Computed values

crystal & space group & system & method & cell volume per atom [Å^3/atom] & measured \\
\hline
HfZrSi$_2$O$_8$ & I$\bar{4}$m2 & - & PET-OMat-S (machine-learned potential) & 11.1 & - \\
Ni$_5$Al$_3$ & Cmmm & - & DFT (LDA) & 10.9 & - \\
LiMn11O17 & R3m & - & PBE+U & 13.5 & - \\
ordered Sn$_{0.5}$Si$_{0.5}$O$_2$ & Pmn2$_1$ & - & PET-OMat-S (machine-learned potential) & 10.2 & - \\
IrMn & P4/mmm & - & DFT (LDA) & 12.3 & volume 13.53 Å³/atom (diffraction) \\
TaNbBi2 & Cm & - & DFT-PBEsol & 22.4 & - \\
NbN & Fm$\bar{3}$m & - & MACE-MPA-0 (machine-learned potential) & 11.0 & volume 10.50 Å³/atom (diffraction) \\
TiSiC$_2$ & P3m1 & P3m1 site ordering, fraction of unlike pairs = 25% & DFT-PBEsol & 11.6 & - \\